First-principles data

Task: estimate the r²SCAN+U result for RbMn2Cl5 [P6/mmm].
Answer: maximum on-site magnetic moment 4.36 μB, magnetization 0.00 T and magnetic energy difference ΔE = E<sub>other</sub> − E<sub>FM</sub> (lowest-energy other order) -44 meV per magnetic atom

Task: estimate the DFT (r2SCAN) result for Co<sub>3</sub>Se<sub>4</sub>O<sub>10</sub>Cl<sub>2</sub> [C2/m].
Answer: maximum on-site magnetic moment 2.55 μB, magnetization 0.12 T and magnetic energy difference ΔE = E<sub>other</sub> − E<sub>FM</sub> (lowest-energy other order) -9 meV per magnetic atom

Q: What does DFT (r2SCAN) give for Fe5CoGa2 [Amm2]?
A: The maximum on-site magnetic moment is 2.70 μB, the magnetization is 1.71 T, the magnitude of the spin polarization at the Fermi level is 32 % and the magnetic energy difference ΔE = E<sub>other</sub> − E<sub>FM</sub> (lowest-energy other order) is 54 meV per magnetic atom.

Q: What does r²SCAN+rVV10 give for EuPF<sub>7</sub> [Cm] (remark: the magnetic order is undecided)?
A: The maximum on-site magnetic moment is 6.71 μB, the magnetization is 0.70 T and the magnetic energy difference ΔE = E<sub>other</sub> − E<sub>FM</sub> (lowest-energy other order) is 0.0 meV per magnetic atom.

Q: What does DFT (r2SCAN) give for OsNiPb<sub>2</sub>O<sub>6</sub> [P2<sub>1</sub>/c] (remark: the magnetic order is undecided)?
A: The maximum on-site magnetic moment is 1.64 μB, the magnetization is 0.00 T, the magnitude of the spin polarization at the Fermi level is 100 % and the magnetic energy difference ΔE = E<sub>other</sub> − E<sub>FM</sub> (lowest-energy other order) is -2 meV per magnetic atom.

Task: estimate the r²SCAN+rVV10 result for Gd<sub>2</sub>S<sub>3</sub> (gadolinium sesquisulfide) [Pnma].
Answer: maximum on-site magnetic moment 6.99 μB, magnetization 0.00 T and magnetic energy difference ΔE = E<sub>other</sub> − E<sub>FM</sub> (lowest-energy other order) -3 meV per magnetic atom

Task: estimate the r²SCAN+rVV10 result for Rb2VCl4F2 [C2/m].
Answer: maximum on-site magnetic moment 0.73 μB, magnetization 0.00 T and magnetic energy difference ΔE = E<sub>other</sub> − E<sub>FM</sub> (lowest-energy other order) -1 meV per magnetic atom

Task: estimate the DFT (r2SCAN) result for MnThSiN [P4/nmm].
Answer: maximum on-site magnetic moment 3.24 μB, magnetization 0.00 T, magnitude of the spin polarization at the Fermi level 0.0 % and magnetic energy difference ΔE = E<sub>other</sub> − E<sub>FM</sub> (lowest-energy other order) -52 meV per magnetic atom

Task: estimate the r²SCAN+U result for MnFeCrTcO6 [R3].
Answer: maximum on-site magnetic moment 4.09 μB, magnetization 0.00 T and magnetic energy difference ΔE = E<sub>other</sub> − E<sub>FM</sub> (lowest-energy other order) -152 meV per magnetic atom

Task: estimate the DFT (r2SCAN) result for HfMgGdLaO<sub>6</sub> [P2<sub>1</sub>].
Answer: maximum on-site magnetic moment 6.86 μB, magnetization 0.00 T and magnetic energy difference ΔE = E<sub>other</sub> − E<sub>FM</sub> (lowest-energy other order) -1 meV per magnetic atom

Task: estimate the DFT (PBE) result for LiCrVF6 [P-31c].
Answer: maximum on-site magnetic moment 2.82 μB, magnetization 0.70 T and magnetic energy difference ΔE = E<sub>other</sub> − E<sub>FM</sub> (lowest-energy other order) 33 meV per magnetic atom

Q: What does r²SCAN+U give for VLi<sub>2</sub>F<sub>4</sub> [Cmmm]?
A: The maximum on-site magnetic moment is 2.22 μB, the magnetization is 0.00 T and the magnetic energy difference ΔE = E<sub>other</sub> − E<sub>FM</sub> (lowest-energy other order) is -38 meV per magnetic atom.

Q: What does DFT (r2SCAN) give for Ni<sub>2</sub>Ce<sub>3</sub>Ge<sub>2</sub>N<sub>3</sub> [I4/mmm]?
A: The maximum on-site magnetic moment is 0.80 μB, the magnetization is 0.00 T, the magnitude of the spin polarization at the Fermi level is 0.0 % and the magnetic energy difference ΔE = E<sub>other</sub> − E<sub>FM</sub> (lowest-energy other order) is -9 meV per magnetic atom.

Task: estimate the DFT (r2SCAN) result for NbTaCr<sub>2</sub>O<sub>8</sub> [P2].
Answer: maximum on-site magnetic moment 2.41 μB, magnetization 0.00 T and magnetic energy difference ΔE = E<sub>other</sub> − E<sub>FM</sub> (lowest-energy other order) -3.1 meV per magnetic atom

Task: estimate the r²SCAN+U result for Fe<sub>3</sub>MnBaO<sub>7</sub> [P3].
Answer: maximum on-site magnetic moment 3.95 μB, magnetization 0.07 T and magnetic energy difference ΔE = E<sub>other</sub> − E<sub>FM</sub> (lowest-energy other order) -212 meV per magnetic atom

Task: estimate the r²SCAN+U result for CoMnO2 [R-3m].
Answer: maximum on-site magnetic moment 4.22 μB, magnetization 0.00 T and magnetic energy difference ΔE = E<sub>other</sub> − E<sub>FM</sub> (lowest-energy other order) -65 meV per magnetic atom

Q: What does DFT (r2SCAN) give for Bi<sub>2</sub>MnGd<sub>6</sub> [P-62m]?
A: The maximum on-site magnetic moment is 7.52 μB, the magnetization is 1.91 T, the magnitude of the spin polarization at the Fermi level is 4 % and the magnetic energy difference ΔE = E<sub>other</sub> − E<sub>FM</sub> (lowest-energy other order) is -205 meV per magnetic atom.

Q: What does DFT (r2SCAN) give for AgPd<sub>4</sub>Gd [F-43m]?
A: The maximum on-site magnetic moment is 7.09 μB, the magnetization is 0.79 T, the magnitude of the spin polarization at the Fermi level is 27 % and the magnetic energy difference ΔE = E<sub>other</sub> − E<sub>FM</sub> (lowest-energy other order) is 3 meV per magnetic atom.

Q: What does DFT (r2SCAN) give for Mn<sub>3</sub>O<sub>2</sub>F<sub>2</sub> [C2/m]?
A: The maximum on-site magnetic moment is 4.14 μB, the magnetization is 0.00 T and the magnetic energy difference ΔE = E<sub>other</sub> − E<sub>FM</sub> (lowest-energy other order) is -119 meV per magnetic atom.

Task: estimate the r²SCANh result for FeSbO4 [I41md].
Answer: maximum on-site magnetic moment 3.99 μB, magnetization 0.00 T and magnetic energy difference ΔE = E<sub>other</sub> − E<sub>FM</sub> (lowest-energy other order) -108 meV per magnetic atom

Task: estimate the r²SCAN+U result for IrNiMg<sub>2</sub>O<sub>6</sub> [R3] (remark: the magnetic order is undecided).
Answer: maximum on-site magnetic moment 1.63 μB and magnetization 0.00 T

Q: What does r²SCAN+U give for SrCrF6 [C2/m] (remark: the magnetic order is undecided)?
A: The maximum on-site magnetic moment is 1.62 μB, the magnetization is 0.23 T and the magnetic energy difference ΔE = E<sub>other</sub> − E<sub>FM</sub> (lowest-energy other order) is 1 meV per magnetic atom.

Task: estimate the DFT (r2SCAN) result for MnNaB<sub>2</sub>O<sub>5</sub> [C2/c].
Answer: maximum on-site magnetic moment 3.24 μB, magnetization 0.00 T and magnetic energy difference ΔE = E<sub>other</sub> − E<sub>FM</sub> (lowest-energy other order) -4 meV per magnetic atom

Q: What does r²SCAN+rVV10 give for Mn2As [P4/nmm]?
A: The maximum on-site magnetic moment is 3.94 μB, the magnetization is 0.25 T, the magnitude of the spin polarization at the Fermi level is 69 % and the magnetic energy difference ΔE = E<sub>other</sub> − E<sub>FM</sub> (lowest-energy other order) is -120 meV per magnetic atom.
Measurements on it find an ordered moment of 3.5 μB (for Mn, neutron powder diffraction).